Calculated properties

Formula & Space group & Case & Functional & Volume per atom [Å³/atom] & experimental value \\
\hline
O4RuV & No. 14 & - & GGA-PBEsol & 9.1 & - \\
Co2Ru & No. 225 & - & GGA-PBE & 14.2 & - \\
cadmium tin nitride & No. 115 & - & GGA-PBE & 16.1 & - \\
CrMn3O8 & No. 12 & -0.8% strain applied along the [001] axis & GGA-PBE & 9.4 & - \\
B2TaW & No. 166 & - & MACE-MPA-0 (machine-learned potential) & 11.6 & - \\
ClKO4 & No. 216 & at 3 GPa & SevenNet-0+D3(BJ) (machine-learned potential) & 15.7 & ClKO4 (F-43m) at ambient pressure: volume = 17.37 Å³/atom (diffraction) \\
LaIrSi3 & I4mm & - & GGA-PBE & 18.4 & volume = 17.99 Å³/atom (diffraction) \\
Sn4SSe3 & P4/mmm & - & revTPSS & 26.1 & - \\
ordered Cd0.5Hg0.5Se & No. 160 & -2% biaxial strain parallel to (0001) & LDA & 27.4 & - \\
ordered ZnS0.625Se0.375 & No. 156 & -1% biaxial strain parallel to (0001) & r²SCAN & 20.4 & - \\
YAlN2 & R-3m & - & PET-MAD-S 1.6 (machine-learned potential) & 11.4 & - \\
Cr2O3 & R-3c & - & BLYP & 10.1 & volume = 9.64 Å³/atom (298 K, diffraction) \\
Cl2CuLi & No. 166 & at 9 GPa & revPBE+D3 & 14.5 & - \\
half-Heusler titanium nickel stannide & - & +0.75% biaxial strain parallel to (001) & SevenNet-0+D3(BJ) (machine-learned potential) & 17.0 & unstrained TiNiSn (F-43m): volume = 17.47 Å³/atom (diffraction) \\
Mg5O6Zn & No. 10 & - & GGA-PBE & 9.7 & - \\
RhRu & No. 5 & at 16 GPa & PET-OMAD-S (machine-learned potential) & 12.8 & - \\